At the PBEsol level, double perovskite tricalcium tungstate (+0.5% isotropic strain within the (100) plane) shows a volume of 12.8 Å³ per atom. As measured, unstrained Ca3WO6 (P21/c) has a volume of 12.91 Å³/atom (diffraction).
According to GFN1-xTB (tight binding), ZrSe3 [Cmcm] has a volume of 22.1 Å³ per atom. Measurements on ZrSe3 (P21/m) find a volume of 23.74 Å³/atom (diffraction).
At the PET-OMAD-S (machine-learned potential) level, Ba2Cu2Cd2Te5 [P1, no. 1] (external pressure of 1 GPa) shows a volume of 29.5 Å³ per atom.
According to PBEsol, MnPt3 [P4/mmm, no. 123] (+0.8% isotropic strain within the (001) plane) has a volume of 14.5 Å³ per atom. Experiment gives unstrained MnPt3 (Pm-3m) a volume of 14.83 Å³/atom (diffraction).
At the PET-OMat-S (machine-learned potential) level, digallium triselenide (Ga2Se3) [P6_1, no. 169] (+1% isotropic strain within the (10-10) plane) shows a volume of 26.8 Å³ per atom. In the lab, unstrained Ga2Se3 (Cc) shows a volume of 24.56 Å³/atom (diffraction).
According to r2SCAN, InS [Pnnm] (+3% uniaxial strain along [100]) has a volume of 25.3 Å³ per atom. When unstrained InS (Pnnm) is measured, the volume is 23.29 Å³/atom (diffraction).
At the OFR2 level, HfTi3WC5 [R3m] shows a volume of 10.6 Å³ per atom.
According to vdW-DF3-opt2, HfMn2P2 [I4/mmm, no. 139] has a volume of 13.0 Å³ per atom.
According to PBEsol, Ca5Au2 [C2/c, no. 15] (-2.4% [010] uniaxial strain) has a volume of 30.4 Å³ per atom. Measurements on unstrained Ca5Au2 (C2/c) find a volume of 31.50 Å³/atom (diffraction).
According to PBEsol, AlIn3Ga4As6Sb2 [Pm] has a volume of 26.2 Å³ per atom.
At the PBEsol level, Zn2InSb2 [P-3m1] shows a volume of 24.3 Å³ per atom.
According to PBEsol, TcCuF6 [R-3] has a volume of 12.4 Å³ per atom.
According to HSE06, Mg2ZrPbO6 [R3] has a volume of 11.7 Å³ per atom.
At the PET-OMAD-S (machine-learned potential) level, Cd4HgSe2Te3 [R3m, no. 160] (external pressure of 4 GPa) shows a volume of 29.5 Å³ per atom.
According to r2SCAN, HfTiGe2O8 [I-4, no. 82] has a volume of 9.9 Å³ per atom.
According to PBEsol+D3(BJ), Ca2SnO4 [Pbam] (+1.5% biaxial strain in the (010) plane) has a volume of 13.0 Å³ per atom. Experimentally, unstrained Ca2SnO4 (Pbam) has a volume of 13.02 Å³/atom (diffraction).